Pd$_{6}$Au$_{5}$Ag in P2/m, No. 10 by HSE06 → calculated band gap 0.00 eV
Cd$_{5}$S$_{2}$Se$_{2}$Te in P1, No. 1 by HSEsol → CBM effective mass 0.30 m₀
Ni3AgCu2Al2 in Pmmm by MACE-MPA-0 (machine-learned potential) (remark: without LO-TO splitting) → highest optical phonon frequency at Γ 293 cm-1
ScCoBC in Pm, Pm order with 33% unlike pairs by HSE06 (remark: doubtful: it includes the strain energy of another functional's geometry) → total energy with respect to the Pmm2-ordered phase -16.68 meV per atom
NiFe in P42/mmc, started as P42/mmc by r2SCAN+rVV10 → electronic density of states near the Fermi level (within about 0.2 eV) 0.558 states/eV per atom, spin polarization near the Fermi level -47.53 %, largest atomic spin magnetic moment 3.018 Bohr magnetons; vs lab value: NiFe (alloy, Fm-3m): ordered moment = 2.6 μB (for Fe, neutron diffuse scattering)
Li$_{9}$Mg$_{2}$CdO$_{3}$ in P$\bar{3}$m1, No. 164 by PBEsol (remark: without LO-TO splitting) → highest optical phonon frequency at Γ 426 cm-1
HfTe in P$\bar{6}$m2, No. 187 by MACE-MPA-0 (machine-learned potential) → V/N 23.1 Å3/atom
Sr$_{4}$Zr$_{4}$O$_{11}$ in Amm2, No. 38 by r2SCAN → unit-cell edge length a 8.354 Å, unit-cell edge length b 8.164 Å, cell length c 8.201 Å, crystal density 5.292 g/cm^3, average distance from each atom to its closest neighbor 2.191 Å
C$_{4}$Cl$_{3}$CoO$_{4}$Sn in R3, No. 146 by MACE-MPA-0+D3(BJ) (machine-learned potential) → V/N 20.7 Å3/atom
VIrRhCo in Pmmm, No. 47, under 8 GPa pressure by PBEsol → electronic density of states near the Fermi level (within about 0.2 eV) 0.589 states/eV per atom, average v$_{F}$ 4.257 10⁵ m/s
SrAg$_{2}$Al$_{2}$ in P4/nmm, No. 129 by PBEsol (remark: without LO-TO splitting) → highest optical phonon frequency at Γ 259 cm-1
Ba$_{2}$PdSe in R$\bar{3}$m, No. 166 by LDA → V/N 32.9 Å3/atom
LiSmPd$_{2}$P$_{2}$ in P$\bar{3}$m1, No. 164, lattice parameters set to LiSmCu$_{2}$P$_{2}$ values by PBEsol+DMFT (remark: 4f levels left out) → calculated band gap 0.00 eV
Cd$_{3}$Hg$_{5}$O$_{8}$ in P1, No. 1 by revTPSS → calculated E$_{g}$ (direct) 0.689 eV
Y$_{3}$LuS$_{4}$Te$_{2}$ in P1, No. 1, Cm configuration by PET-OMAD-S+D3(BJ) (machine-learned potential) → total energy with respect to the C2-ordered phase 2.077 meV per atom
EuFCl in P4/nmm, No. 129, uniaxial strain ∥ [001]: +2% by HSE06 → net spin moment 2.33 Bohr magnetons per atom